{"compound": "Cu1 Ga1 Se2", "space_group": "Pm, no. 6", "system": "pressure: 0.5 GPa", "method": "PET-OMAD-S+D3(BJ) (machine-learned potential)", "lowest optical phonon at the zone centre (negative if imaginary) [cm⁻¹]": 61.35}
{"compound": "Al2 O11 Sn4", "space_group": "P-1, no. 2", "method": "HSE06+D3(BJ)", "remark": "doubtful", "hole mass (harmonic mean over directions) [m_e]": 3.512}
{"compound": "Ge1 Na2 O6 Te1", "space_group": "R-3, no. 148", "method": "GGA-PBEsol", "volume [Å³/atom]": 11, "lab value": "Ge1 Na2 O6 Te1 (P-31c): volume = 11.96 Å³/atom (diffraction)"}
{"compound": "Al2 Ca1 Pb1 Pt1", "space_group": "Fmm2, no. 42", "method": "GGA-PBEsol", "density of states within about 0.4 eV of the Fermi level [states/eV per atom]": 0.340, "highest zone-centre vibration of the computed cell [cm⁻¹]": 363.7}
{"compound": "Hf1 Pt4 Se9 Te1", "space_group": "P3m1, no. 156", "system": "(0001) in-plane biaxial strain of +2.4%, no out-of-plane cell relaxation", "method": "r2SCAN+D3(BJ)", "mean distance to the nearest neighbour [Å]": 2.580, "shortest distance from Te to its first shell of neighbours [Å]": 2.881, "longest distance from Te to its first shell of neighbours [Å]": 2.881}
{"compound": "CaRuPb2O6", "space_group": "R-3", "method": "r²SCAN", "density of states within about 0.2 eV of the Fermi level [states/eV per atom]": 0.203, "spin polarisation near the Fermi level [%]": 97.68, "largest spin moment on one atom [μB]": 1.341}
{"compound": "MgZn2Te3", "space_group": "C2221", "method": "GGA-PBEsol", "lowest optical phonon at the zone centre (negative if imaginary) [cm⁻¹]": 46.99, "mean lattice thermal conductivity at 300 K [W/(m K)]": 10.01, "mean lattice thermal conductivity at 300 K with a single isotope of each element [W/(m K)]": 10.30}
{"compound": "Rb3AuC4N4", "space_group": "R3c", "system": "on the lattice of K3AuC4N4", "method": "HSE", "calculated band gap [eV]": 5.7}
{"compound": "ordered Sn0.25Si0.375Ge0.375", "space_group": "Cm, no. 8", "method": "DFT-LDA", "bulk modulus [GPa]": 70}
{"compound": "V2MnRu2Ir", "space_group": "I4/mmm", "method": "PBEsol+SOC", "remark": "not the ground state", "calculated band gap [eV]": 0.0}
{"compound": "rutile VO2", "space_group": "P42/mnm", "system": "at 2.5 GPa", "method": "SevenNet-l3i5 (machine-learned potential)", "volume [Å³/atom]": 10, "lab value": "VO2 (P42/mnm) at ambient pressure: volume = 9.77 Å³/atom (diffraction)"}
{"compound": "Mo4 Nb2 Pt1 Ru1", "space_group": "Pmmm, no. 47", "method": "PET-OMat-S (machine-learned potential)", "energy of formation [eV/atom]": -0.1}
{"compound": "Al2 C2 Ca1", "space_group": "P-3m1, no. 164", "system": "pressure: 4 GPa", "method": "r²SCAN", "lowest optical phonon at the zone centre (negative if imaginary) [cm⁻¹]": 213.2, "mean lattice thermal conductivity at 300 K [W/(m K)]": 35.49, "lattice thermal conductivity across the c axis at 300 K [W/(m K)]": 41.24, "lattice thermal conductivity along the c axis at 300 K [W/(m K)]": 23.97, "mean lattice thermal conductivity at 300 K with a single isotope of each element [W/(m K)]": 36.62}
{"compound": "H1 Li1 S1", "space_group": "Ama2, no. 40", "method": "PET-OMAD-S (machine-learned potential)", "lowest optical phonon at the zone centre (negative if imaginary) [cm⁻¹]": 120.6}
{"compound": "Ba1 Cd1 Mg1 Te3", "space_group": "Cmcm, no. 63", "method": "r²SCAN", "volume [Å³/atom]": 33}
{"compound": "Ca1 Cl1 Mg1 Sb1", "space_group": "R-3m, no. 166", "method": "rVV10", "elastic constant C13 [GPa]": 27.56, "elastic constant C33 [GPa]": 64.35, "elastic constant C44 [GPa]": 26.76, "Poisson's ratio (Hill average)": 0.277}
{"compound": "Ta2NbMo2Rh", "space_group": "I4/mmm", "method": "r²SCAN", "energy of formation [eV/atom]": -0.3}
{"compound": "N1 Sc2", "space_group": "P6_3mc, no. 186", "system": "biaxially strained by +2.4% in the (11-20) plane", "method": "HSE", "density of states within about 0.2 eV of the Fermi level [states/eV per atom]": 0.549, "energy relative to the unstrained cell [meV/atom]": 12.99, "mean in-plane stress, positive in tension [GPa]": 5.211}
{"compound": "Au1 Ir1 O2", "space_group": "P6_3/mmc, no. 194", "method": "r2SCAN+SOC", "calculated band gap [eV]": 1.0}
{"compound": "ordered LiCl0.5Br0.5", "space_group": "R-3m, no. 166", "method": "HSE", "calculated band gap [eV]": 6.4}
{"compound": "B4PAsSb2", "space_group": "I-42m", "method": "DFT-LDA", "hole mass (harmonic mean over directions) [m_e]": 0.240}
{"compound": "TlGaSSe", "space_group": "C2/m", "method": "evGW0@PBEsol", "calculated band gap [eV]": 0.9}
{"compound": "In1 Ir1 Li1 Nb1", "space_group": "F-43m, no. 216", "method": "GGA-PBEsol", "mean electron mass [m_e]": 0.32}
{"compound": "Al1 Cd2 N1 O2", "space_group": "Cmc2_1, no. 36", "method": "MS1", "mean electron mass [m_e]": 0.26}
{"compound": "ordered In0.25Ga0.75P0.5As0.5", "space_group": "P3m1, no. 156", "system": "pressure: 4 GPa", "method": "GGA-PBEsol", "remark": "without LO-TO splitting", "top optical phonon [cm-1]": 386}
{"compound": "MgZn2In2Se6", "space_group": "P1", "method": "PBEsol+D3", "energy of formation [eV/atom]": -0.7}
{"compound": "As1 Ti6", "space_group": "P-31m, no. 162", "method": "HSE", "volume [Å³/atom]": 18}
{"compound": "Au9 Li1 Pd2", "space_group": "P-3m1, no. 164", "method": "HISS", "remark": "without LO-TO splitting", "top optical phonon [cm-1]": 279}
{"compound": "Hf1 N4 Sc1 Ti2", "space_group": "P2/m, no. 10", "method": "r²SCAN", "volume [Å³/atom]": 10}
{"compound": "Na2YBiTe4", "space_group": "P2/m", "method": "r²SCAN", "static permittivity": 24}
{"compound": "As2 Cr1 Hf1", "space_group": "P-3m1, no. 164", "system": "biaxially strained by -2% in the (0001) plane", "method": "HSEsol", "calculated band gap [eV]": 0.0}
{"compound": "pyroxene-type BiGaO3", "system": "+2.4% [001] uniaxial strain, lateral dimensions fixed", "method": "r2SCAN+D4", "calculated smallest direct gap [eV]": 2.467}